Simulation summary

According to PBE0, InSb (keeping the GaSb lattice) has a calculated smallest direct gap of 2.198 eV. Experiment gives unstrained InSb (zincblende, F-43m) a band gap of 0.17 eV (300 K). At the DFT-r2SCAN level, FeCaF₅ (#14) shows a largest on-site spin moment of 4.280 μB. According to DFT-r2SCAN, Bi₄AsO₄I (#12) (-1.5% [001] uniaxial strain) has a distance from bismuth to the furthest atom in its first coordination sphere of 2.449 angstrom and an average strain perpendicular to the loading direction of 0.331 %. According to DFT-PBE, Fe₂TmSb₂ (#129) has a formation energy per atom of -0.17 eV atom⁻¹. According to DFT-PBE, V₂O₅ (#139) has an atomic volume of 15.6 Å3/atom. Measurements on V2O5 (Pmmn) find a volume of 12.65 Å³/atom (diffraction). At the rigid-ion Morse (force field) level, Zn₂MgO₃ (#8) (+1.6% equibiaxial strain in (001)) shows an atomic volume of 11.8 Å3/atom. According to PBE+D3(BJ), ZrPtS4 (P2/m) (-0.8% biaxial strain in the (100) plane) has a strain energy per atom of 1.207 meV/atom and a mean in-plane normal stress in the tension-positive convention of -1.170 GPa. According to DFT-PBE, Nb₂AlScO₈ (#8) has a formation energy per atom of -2.97 eV atom⁻¹. According to MACE-MPA-0 (machine-learned potential), TaAlCSi (#160) has a C44 of 11.24 GPa and a Poisson's ratio from the Hill-averaged bulk and shear moduli of 0.399. At the DFT-PBEsol level, VZrSe₄ (#7) (-1.2% equibiaxial strain in (001)) shows a distance from selenium to the furthest atom in its first coordination sphere of 2.729 angstrom and an out-of-plane strain ε⊥ for the (001) orientation of 1.156 %. According to SevenNet-0+D3(BJ) (machine-learned potential), ZrGeO₄ (#119) (at a pressure of 6 GPa) has a lowest optical-branch frequency at the BZ center (negative for an imaginary mode) of 135.2 cm-1. According to r2SCAN+rVV10, YFe3 (R-3m) (+1.6% biaxial strain in the (0001) plane) has a DOS near EF (about ±0.4 eV) of 0.737 states/eV per atom, a spin polarization near the Fermi level of -58.41 % and a largest on-site spin moment of 2.628 μB. In the lab, unstrained YFe3 (R-3m) shows an ordered moment of 1.77 μB (polycrystal, for Fe, 2 K, mean over Fe sites). At the DFT-PBE level, BaScInSi2 (Cmmm) (+1.2% biaxial strain in the (001) plane) shows an atomic volume of 25.4 Å3/atom. According to DFT-r2SCAN, Al2AsSb (P3m1) (-2% biaxial strain in the (0001) plane) has a strain energy per atom of 9.790 meV/atom and a mean in-plane normal stress in the tension-positive convention of -3.095 GPa. According to DFT-PBEsol, Cr₄ZnCuO₈ (#119) (+1.2% equibiaxial strain in (100)) (remark: doubtful) has an out-of-plane strain ε⊥ for the (100) orientation of -1.117 %. According to PBE+D3(BJ), AlB2As3 (P-6m2) has a calculated density of 4.327 g/cm³, a ⟨dNN⟩ of 2.093 angstrom, an a of 3.382 angstrom, a cell length c of 21.19 angstrom and a mean distance d_avg of the 3 nearest atoms from the As site of 2.153 angstrom. According to DFT-PBEsol, MoW₇ (#115) (+1% [110] uniaxial strain) (remark: doubtful) has a DOS near EF (about ±0.2 eV) of 0.397 states/eV per atom. At the DFT-PBE level, TaWN2 (Pmm2) (+1% biaxial strain in the (010) plane) shows a lowest optical-branch frequency at the BZ center (negative for an imaginary mode) of 122.8 cm-1. According to DFT-PBEsol, HfSnO4 (P-4m2) has an atomic volume of 11.3 Å3/atom. At the DFT-PBE level, AgPdMg₂ (#123) (+3.6% biaxial (110) strain at constant perpendicular cell length) shows a ⟨dNN⟩ of 2.822 angstrom, a minimum first-shell coordination distance d_min of Mg of 2.782 angstrom and a distance from magnesium to the furthest atom in its first coordination sphere of 3.713 angstrom. At the revTPSS level, Zn₂Cd₃MgO₆ (#156) (remark: doubtful: it includes the strain energy of another functional's geometry) shows a formation energy per atom of -1.32 eV atom⁻¹. According to DFT-PBE, AlGaInScO₆ (#146) (+1.5% equibiaxial strain in (0001)) has a calculated smallest direct gap of 2.909 eV. According to DFT-PBE, Ni3Fe (Pmmn) (+1% biaxial strain in the (001) plane) has an atomic volume of 11.2 Å3/atom. Measurements on unstrained Ni3Fe (Pm-3m) find a volume of 11.14 Å³/atom (diffraction). At the DFT-PBEsol level, TaLaO₄ (#115) (at a pressure of 4.5 GPa) shows an a of 3.581 angstrom, a cell length c of 5.615 angstrom, a calculated density of 8.852 g/cm³, a ⟨dNN⟩ of 2.152 angstrom and a mean distance d_avg of the 8 nearest atoms from the La site of 2.427 angstrom. At the DFT-PBEsol level, NiZr (#62) shows a DOS near EF (about ±0.2 eV) of 0.736 states/eV per atom and a Tm of 1504 K. Experimentally, NiZr (Cmcm) has a melting point of 1533 K (quoted from the Ni-Zr phase diagram). According to DFT-PBE, NbIr₂RuO₈ (#35) (-0.8% [001] uniaxial strain) has an a of 6.524 angstrom, a lattice constant b of 6.648 angstrom, a cell length c of 6.176 angstrom, a calculated density of 8.758 g/cm³, a ⟨dNN⟩ of 1.990 angstrom and a minimum first-shell coordination distance d_min of Ru of 1.974 angstrom. According to DFT-PBE, Al₅AgS₈ (#216) (at a pressure of 6 GPa) has an atomic volume of 17.7 Å3/atom. At the DFT-PBEsol level, Sr3AlNbO7 (I4mm) (+0.5% biaxial strain in the (001) plane) shows a strain energy per atom of 0.511 meV/atom and a mean in-plane normal stress in the tension-positive convention of 1.378 GPa. According to SevenNet-l3i5 (machine-learned potential), fluorite-type LuH₂ has an atomic volume of 10.6 Å3/atom. Experiment gives it a volume of 10.62 Å³/atom (diffraction). According to DFT-PBEsol, In₂PAs (#160) (+2.4% equibiaxial strain in (112̄0)) has a calculated band gap of 0.00 eV. According to DFT-PBE, ZnSnAl4O8 (C2/m) (remark: doubtful) has a harmonic mean of the directional hole effective masses of 1.385 m0. At the DFT-PBEsol level, W₃ZrSi₄ (#25) shows an atomic volume of 15.3 Å3/atom.